Calculated properties

| Formula | Symmetry | Functional | Result | experiment |
|---|---|---|---|---|
| LiBO2 | Pnma, No. 62 | r2SCAN+rVV10 | density 2.22 g/cm3; ΔE vs. competing phases 102 meV atom⁻¹; energy of cohesion 5.91 eV atom⁻¹ | LiBO2 (phase not stated): density 2.18 g/cm³ (298 K, monoclinic) |
| alpha-MnSe | Fm-3m, No. 225 | r2SCAN | cell volume per atom 20 Å³/atom | volume 20.66 Å³/atom (diffraction) |